Calculated properties

r2SCAN+rVV10 gives monoclinic Cu3GeO4 in Cm (at 3 GPa) a DOS within ~0.2 eV of EF of 0.498 states/eV per atom. PET-OMat-S (machine-learned potential) predicts that monoclinic Sn2LiAg3H4 in C2 (remark: without LO-TO splitting) has a highest phonon wavenumber at q = 0 (without LO–TO splitting) of 1449 cm⁻¹. DFT (PBE) predicts that orthorhombic Mg3SeTe2 in Imm2 (remark: doubtful) has an orientationally averaged effective hole mass (harmonic average) of 0.774 m₀. Experiment gives BiSb (R-3m) a density of 8.392 g/cm³ (284.15 K, specific gravity of Bi-Sb alloy). DFT (PBE) gives cubic BiSb (bismuth antimonide) in Fm-3m a theoretical density of 8.395 g/cm3, a mean nearest-neighbour distance of 3.198 Å, an a of 6.396 Å and a minimum pair distance r_min around Bi sites of 3.198 Å. DFT (PBE) predicts that rhombohedral Nb4TiCN4 in R3m (at 2.5 GPa) has a DOS within ~0.2 eV of EF of 0.450 states/eV per atom. PET-MAD-S 1.6+D3(BJ) (machine-learned potential) predicts that trigonal In3GaSe2S2 in P3m1 has a modulus of rigidity (Hill average) of 17.46 GPa, an aggregate Young's modulus Y (VRH) of 44.31 GPa, an elastic stiffness constant C11 of 80.75 GPa, an elastic stiffness constant C12 of 28.05 GPa, an elastic stiffness constant C13 of 12.60 GPa and an elastic stiffness constant C33 of 41.10 GPa. DFT-LDA gives tetragonal CsPb4As3 in P4/mmm a calculated electronic band gap of 0.00 eV. When unstrained BaS2 (C2/c) is measured, the volume is 29.04 Å³/atom (diffraction). PET-OMAD-S+D3(BJ) (machine-learned potential) predicts that monoclinic BaS2 (barium disulfide) in C2/c (+2% biaxial strain in the (001) plane) has a volume of 27.7 Å3/atom. DFT (PBE) predicts that bcc scandium has a DOS within ~0.2 eV of EF of 2.589 states/eV per atom, an average electron speed at the Fermi level of 2.241 10⁵ m/s and an E − E_hcp of 104.8 meV atom⁻¹. DFT (PBEsol) predicts that rhombohedral In5N2As3 in R3m (+0.8% uniaxial strain along [0001]) has a DOS within ~0.2 eV of EF of 0.157 states/eV per atom, a strain-induced change in total energy of 0.545 meV atom⁻¹ and a σ_uniaxial (tensile > 0) of 0.862 GPa. PET-MAD-S 1.6 (machine-learned potential) gives SnC in P63mc (-0.8% uniaxial strain along [1-100]) a volume of 16.0 Å3/atom. r2SCAN meta-GGA gives tetragonal PbAl2SnO6 in I-42m an average electron effective mass of 0.68 m₀.